Simulation summary

Q: What does DFT-PBE give for PbSi$_2$Ge$_3$ in P3m1, no. 156 (+0.75% (0001) biaxial strain)?
A: The atomic volume is 25.7 Å3/atom.

Q: What does RPBE give for CdSnPSb in R3m?
A: The atomic volume is 32.9 Å3/atom.

Q: What does PET-OMat-S (machine-learned potential) give for Mg$_5$ZnO$_6$ in Cmmm, no. 65 (at p = 2.5 GPa)?
A: The atomic volume is 9.6 Å3/atom.

Task: estimate the DFT-PBEsol result for LaPb$_3$ in Pm$\bar{3}$m, no. 221.
Answer: atomic volume 29.1 Å3/atom
Measurements on it find a volume of 29.52 Å³/atom (diffraction).

Q: What does DFT-PBEsol give for Cd2SSe in P3m1 (+0.5% uniaxial strain along [11-20])?
A: The atomic volume is 26.3 Å3/atom.

Task: estimate the PET-OMat-S (machine-learned potential) result for khatyrkite (Al$_2$Cu).
Answer: atomic volume 14.9 Å3/atom
In experiments on it, the volume is 14.96 Å³/atom (diffraction).

Task: estimate the DFT-PBEsol result for TaWMo$_3$N$_5$ in P3m1, no. 156.
Answer: atomic volume 10.1 Å3/atom

Q: What does DFT-PBE give for ScPb$_2$TaO$_6$ in Amm2, no. 38?
A: The atomic volume is 14.2 Å3/atom.

Q: What does PET-OMAD-S (machine-learned potential) give for HfSi$_3$O$_8$ in C2, no. 5 (-1.6% strain applied along the [001] axis)?
A: The atomic volume is 17.7 Å3/atom.

Q: What does PET-OMAD-S (machine-learned potential) give for GeSc2Se2Te2 in Imm2?
A: The atomic volume is 25.4 Å3/atom.

Q: What does DFT-PBE give for Os$_3$NiSb$_3$As$_5$ in Pm, no. 6?
A: The atomic volume is 19.0 Å3/atom.

Task: estimate the PBE+D3(BJ) result for rock salt potassium chloride in Fm$\bar{3}$m, no. 225.
Answer: atomic volume 30.4 Å3/atom
Experimentally, it has a volume of 31.15 Å³/atom (diffraction).

Q: What does WC give for elpasolite Cs2NaLaCl6 in Fm-3m?
A: The atomic volume is 32.8 Å3/atom.

Q: What does MS2 give for antifluorite lithium selenide?
A: The atomic volume is 17.7 Å3/atom.
In experiments on it, the volume is 18.05 Å³/atom (diffraction).

Task: estimate the PBE+D3(BJ) result for In$_2$GaTe$_2$S$_2$ in Pm, no. 6 (+2% strain applied along the [100] axis).
Answer: atomic volume 28.5 Å3/atom

Task: estimate the DFT-PBEsol result for 21R-SiC in R3m (+3% uniaxial strain along [1-100]).
Answer: atomic volume 10.6 Å3/atom
In experiments on unstrained SiC (P3m1), the volume is 10.34 Å³/atom (diffraction).

Q: What does r2SCAN+D3(BJ) give for HfMoS4 in P-6m2?
A: The atomic volume is 19.9 Å3/atom.

Q: What does AM05 give for Ca3AsSb in Pm-3m?
A: The atomic volume is 32.1 Å3/atom.

Q: What does SevenNet-0+D3(BJ) (machine-learned potential) give for tungsten disulfide (WS$_2$) in P6$_3$/mmc, no. 194 (+3% (0001) biaxial strain)?
A: The atomic volume is 18.3 Å3/atom.
In the lab, unstrained WS2 (P63/mmc) shows a volume of 17.68 Å³/atom (diffraction).

Task: estimate the rigid-ion Morse (force field) result for ZrTi$_3$O$_8$ in Cm, no. 8.
Answer: atomic volume 12.9 Å3/atom

Task: estimate the SevenNet-l3i5 (machine-learned potential) result for Cu7AuIn4 in P-6m2 (at 8 GPa).
Answer: atomic volume 15.1 Å3/atom

Q: What does DFT-PBE give for sodium hexafluoroarsenate (NaAsF$_6$) in Fm$\bar{3}$m, no. 225?
A: The atomic volume is 17.3 Å3/atom.

Task: estimate the DFT-PBE result for NaFeP$_2$S$_7$ in C2, no. 5.
Answer: atomic volume 24.2 Å3/atom

Q: What does SCAN give for magnesium arsenide (Mg$_3$As$_2$) in Pn$\bar{3}$m, no. 224 (+0.8% (001) biaxial strain)?
A: The atomic volume is 23.4 Å3/atom.
Experimentally, unstrained Mg3As2 (Pn-3m) has a volume of 22.70 Å³/atom (diffraction).

Task: estimate the SevenNet-l3i5 (machine-learned potential) result for hcp palladium in P6$_3$/mmc, no. 194.
Answer: atomic volume 15.5 Å3/atom
In the lab, Pd (Fm-3m) shows a volume of 14.75 Å³/atom (diffraction).

Q: What does WC give for Li$_2$CrSe$_2$ in P$\bar{4}$m2, no. 115?
A: The atomic volume is 21.0 Å3/atom.

Q: What does GFN1-xTB (tight binding) give for In$_5$Al$_3$P$_8$ in R3m, no. 160 (R3m ordering, 12% unlike pairs)?
A: The atomic volume is 24.7 Å3/atom.

Task: estimate the PET-OMat-S (machine-learned potential) result for NaLiNb2O6 in R3 (-3.6% biaxial strain in the (0001) plane).
Answer: atomic volume 11.4 Å3/atom

Task: estimate the PW91 result for Zr5TaC4 in P3m1 (at 3 GPa).
Answer: atomic volume 15.1 Å3/atom

Q: What does DFT-PBE give for TaNbMo$_2$P$_4$ in Amm2, no. 38 (+1.5% (001) biaxial strain)?
A: The atomic volume is 15.5 Å3/atom.

Q: What does DFT-PBEsol give for NaNbO3 in Amm2?
A: The atomic volume is 12.4 Å3/atom.
When NaNbO3 (Pbcm) is measured, the volume is 11.88 Å³/atom (diffraction).

Task: estimate the DFT-r2SCAN result for Y$_2$Sc$_2$AlN$_5$ in C2/m, no. 12.
Answer: atomic volume 12.2 Å3/atom